cubic lutetium dihydride; B3LYP; θ_Debye: 396 K [lab value: Debye temperature = 361 K]
CsCl-type thallium monobromide [No. 221]; HSE06+D3; θ_Debye: 131 K [lab value: Debye temperature = 116 K (cubic, single crystal)]
Ba4Ag3Ge20 [No. 223]; r2SCANh (remark: perhaps far from converged in the k-mesh); θ_Debye: 245 K [lab value: Debye temperature = 231 K (type-I clathrate, diffraction, powder XRD ADPs)]
EuAuSb [P63/mmc]; HSE06+D3; θ_Debye: 224 K
orthopyroxene-type manganese metagermanate; PBE0; θ_Debye: 438 K [lab value: Debye temperature = 230 K (orthopyroxene (enstatite type), calorimetric, from heat capacity between 15.6 and 29 K)]
C15 HfZn2 [No. 227]; B3LYP; θ_Debye: 319 K [lab value: Debye temperature = 289 K (calorimetric, low-temperature thermal measurement)]
zinc-blende aluminium antimonide; HSE06+D3; θ_Debye: 302 K [lab value: Debye temperature = 292 K (zincblende, 300 K)]
huntite-type yttrium aluminium borate; HSE06+D3; θ_Debye: 795 K [lab value: Debye temperature = 820 K (calorimetric, approximate, from specific heat at 1.5-25 K)]
spinel CuRh2S4 [Fd-3m]; HSE06+D3; θ_Debye: 281 K
zinc-blende gallium monoarsenide [No. 216]; hybrid DFT (HSE06); θ_Debye: 350 K [lab value: Debye temperature = 344 K (cubic)]
Ti2GeC MAX phase [No. 194]; PBE0; θ_Debye: 642 K [lab value: Debye temperature = 625 K (211 MAX phase, calorimetric)]
CsCl-type CsI [Pm-3m]; HSE06+D3; θ_Debye: 129 K [lab value: Debye temperature = 125.6 K (from elastic constants, elastic constants at 4.2 K)]
chalcopyrite copper indium ditelluride; PBE0; θ_Debye: 205 K [lab value: Debye temperature = 195 K (chalcopyrite)]
NaAlGe [P4/nmm]; B3LYP; θ_Debye: 297 K
Sr [Fm-3m]; B3LYP; θ_Debye: 95.7 K [lab value: Debye temperature = 147 K (compiled low-temperature limit)]
α-vanadium hemicarbide; hybrid DFT (HSE06); θ_Debye: 730 K [lab value: VC0.5 (alloy, orthorhombic, Pbcn): Debye temperature = 490 K (calorimetric)]